First-principles data

When BaLa2P (space group R-3m, no. 166) is calculated with r²SCAN+rVV10, the cell volume per atom is 40.2 Å^3/atom.
We ran DFT-r2SCAN on Na4Ga3Si3O12Br (space group P-43n) and found that its cell volume per atom is 15.8 Å^3/atom.
We ran DFT-r2SCAN on YMg4Ag (space group P-62m, no. 189) and found that its cell volume per atom is 22.8 Å^3/atom.
We ran DFT-r2SCAN on Zr4TiBi (space group C2/c, no. 15) and found that its cell volume per atom is 23.1 Å^3/atom.
We ran r²SCAN+rVV10 on Ba4AuGa (space group P4/mmm, no. 123) and found that its cell volume per atom is 42.1 Å^3/atom.
When CaYCo4P4 (space group P4/mmm) is calculated with DFT-r2SCAN, the cell volume per atom is 13.8 Å^3/atom.
When CaRhPN (space group P4/nmm) is calculated with DFT-r2SCAN, the cell volume per atom is 14.9 Å^3/atom.
When Ca6Al2Sb (space group Immm, no. 71) is calculated with DFT-r2SCAN, the cell volume per atom is 32.0 Å^3/atom.
When CsPuTaO6 (space group Imma, no. 74) is calculated with DFT-r2SCAN, the cell volume per atom is 17.1 Å^3/atom.
When ScW (space group P4/nmm) is calculated with DFT-r2SCAN, the cell volume per atom is 19.8 Å^3/atom.
When MnAl2 (space group Fd-3m, no. 227) is calculated with DFT-r2SCAN, the cell volume per atom is 14.8 Å^3/atom.
We ran r²SCAN+rVV10 on C12H11CuIN3S2 (space group P-1, no. 2) and found that its cell volume per atom is 12.5 Å^3/atom.
When AuZn3 (space group P6_3/mmc, no. 194) is calculated with DFT-r2SCAN, the cell volume per atom is 16.1 Å^3/atom. Measurements on AuZn3 (Pm-3n) find a volume of 15.43 Å³/atom (diffraction).
When Sr2Mn2O4Te (space group Pnma, no. 62) is calculated with DFT-r2SCAN, the cell volume per atom is 17.7 Å^3/atom.
We ran r²SCAN+rVV10 on Cr3RhTe8 (space group R-3m, no. 166) and found that its cell volume per atom is 26.2 Å^3/atom.
When LiN3O4·2H2O (space group C2/c) is calculated with r²SCAN+rVV10, the cell volume per atom is 9.2 Å^3/atom.
We ran DFT-r2SCAN on Pd3Cu5 (space group Cmmm) and found that its cell volume per atom is 12.9 Å^3/atom.
When Mg2FeRh3 (space group P4/mmm, no. 123) is calculated with DFT-r2SCAN, the cell volume per atom is 14.3 Å^3/atom.
When Ba3Co2O8 (space group R-3m, no. 166) is calculated with r²SCAN+U, the cell volume per atom is 15.4 Å^3/atom.
When CsNaPdBi2 (space group Cmcm, no. 63) is calculated with r²SCAN+rVV10, the cell volume per atom is 33.0 Å^3/atom.
When AgAu4Ga (space group Imma) is calculated with DFT-r2SCAN, the cell volume per atom is 17.6 Å^3/atom.
When K6H2Cl3F (space group C2/m) is calculated with r²SCAN+rVV10, the cell volume per atom is 25.4 Å^3/atom.
We ran r²SCAN+rVV10 on C4H10O6Zn (space group C2/c, no. 15) and found that its cell volume per atom is 9.1 Å^3/atom. Measurements on C4H10O6Zn (C2/c) find a volume of 9.60 Å³/atom (110 K, diffraction).
We ran r²SCAN+rVV10 on C24H18N4 (space group P-1, no. 2) and found that its cell volume per atom is 9.4 Å^3/atom. When it is measured, the volume is 10.12 Å³/atom (293 K, diffraction).
When ordered Cs0.5K0.5GaI4 (space group R-3, no. 148) is calculated with r²SCAN+rVV10, the cell volume per atom is 43.8 Å^3/atom.
When Co2Ni5Pt (space group Pbam, no. 55) is calculated with DFT-r2SCAN, the cell volume per atom is 11.3 Å^3/atom.
When Na5WO6 (space group C2/m, no. 12) is calculated with DFT-r2SCAN, the cell volume per atom is 12.1 Å^3/atom.
When Fe2Rh2Pt5 (space group Fmmm, no. 69) is calculated with DFT-r2SCAN, the cell volume per atom is 14.4 Å^3/atom.
When CsNdZnTe3 (space group Cmcm, no. 63) is calculated with r²SCAN+rVV10, the cell volume per atom is 37.1 Å^3/atom. As measured, CsNdZnTe3 (Cmcm) has a volume of 36.83 Å³/atom (153 K, diffraction).
We ran DFT-r2SCAN on Rb2Co2PtS4 (space group Fmmm, no. 69) and found that its cell volume per atom is 23.3 Å^3/atom.
We ran r²SCAN+rVV10 on C34H20F4O2 (space group P-1, no. 2) and found that its cell volume per atom is 9.6 Å^3/atom. As measured, it has a volume of 10.09 Å³/atom (93 K, diffraction).
When Mg5BiSb2 (space group Immm, no. 71) is calculated with r²SCAN+rVV10, the cell volume per atom is 25.1 Å^3/atom.